compound & space group & system & method & remark & max. atomic spin moment ms [μ_B] & lab value \\
\hline
Cs3YF6 & P-1 & neutral F vacancy (site 3 of 3), 30-atom cell & HSE06 & doubtful: the result may have an error that comes from the set-up or the analysis & 0.042 & - \\
Ba₃Rh₂BiO₉ & P3̄m1, no. 164 & - & r2SCAN+rVV10 & - & 0.815 & - \\
Hf₂NiAg₃ & P4mm, no. 99 & (110) slab, 4.8-Å-thick slab & r2SCAN & doubtful: a missing or small moment may come from starting with too little spin, or none & 0.001 & - \\
nickel perrhenate & P3̄m1, no. 164 & two-dimensional structure, 2L & rMS-RPBEl & - & 1.679 & - \\
LaFeF₆ & Fm3̄m, no. 225 & (001) slab, 4.3-Å-thick slab & HSE12 & - & 4.373 & - \\
BaCa₃Sr₂Fe₂O₁₂ & P4̄, no. 81 & - & PBEsol & - & 2.283 & - \\
Bi₃TaO₇ & C222₁, no. 20 & molybdenum replacing tantalum, site fraction 1/4 & r2SCAN+D3(BJ) & doubtful: differences from other cells or methods may come from unequal k-meshes, smearings or other settings & 0.527 & - \\
nickel tungstate & P2₁/c, no. 14 & - & HSEsol & - & 1.709 & NiWO4 (P2/c): ordered moment = 2.25 μB (single crystal, for Ni, single-crystal neutron diffraction) \\